Calculated properties

We ran HSEsol on FeCr2O4 (Fd-3m) and found that its calculated Eg is 2.96 eV. When FeCr2O4 (Fddd) is measured, the band gap is 2.5 eV (single crystal, 10 K, optical conductivity onset from reflectivity).

When trigonal Ce2O3 (cerium sesquioxide) (P-3m1) is calculated with PBE0, the calculated Eg is 3.68 eV. As measured, it has a band gap of 2.4 eV (optical measurement).

We ran r2SCAN0 on NbI5 (P-1) and found that its calculated Eg is 2.39 eV. In the lab, NbI5 (phase not stated) shows a band gap of 1.0 eV.

We ran HSE06+D3 on monoclinic Na2In2GeS6 (Cc) and found that its calculated Eg is 3.38 eV. As measured, Na2In2GeS6 (Cc) has a band gap of 3.17 eV (powder, 298 K, UV-vis diffuse reflectance).